When HgIn2Te4 (I-4) is measured, the volume is 33.81 Å³/atom (diffraction). With LDA, we obtain for defect chalcopyrite HgIn$_2$Te$_4$ an average volume per atom of 33.8 Å³/atom.